Crystal, Symmetry, System, observed, Method, Volume per atom [Å³/atom]
TlSbSe2, #160, -, TlSbSe2 (Cmmm): volume = 28.21 Å³/atom (diffraction), r2SCAN meta-GGA, 29
Gd3BiO4I4, #38, -, -, r2SCAN+rVV10, 24
Ti4Ga, I4/m, -, -, DFT (PBE), 17
TaNbNi2Si2, #31, -, -, DFT (PBE), 14
Ta2BAs, P63/mmc, -, -, DFT (PBE), 15
CaCu2O3, #59, -, -, r2SCAN meta-GGA, 12
CsCrTe, P4/nmm, -, -, r2SCAN+rVV10, 33
La2Ni2I, #12, non-spin-polarized, -, r2SCAN meta-GGA, 27
SrNi3Rh2Sb3, #63, -, -, DFT (PBE), 19
Ni9O10, #12, -, -, r2SCAN+U, 9
Ca6Ni8Zn15, #225, -, -, r2SCAN meta-GGA, 16
V5Si3C, #193, -, -, r2SCAN meta-GGA, 12
LuOCl, #129, -, -, optB86b-vdW, 16
Os3Be2Si4, #70, -, -, r2SCAN meta-GGA, 12
NbO-type WN, -, non-spin-polarized, WN (P-6m2): volume = 10.23 Å³/atom (diffraction), r2SCAN meta-GGA, 11
KCaH3, #62, -, -, r2SCAN meta-GGA, 18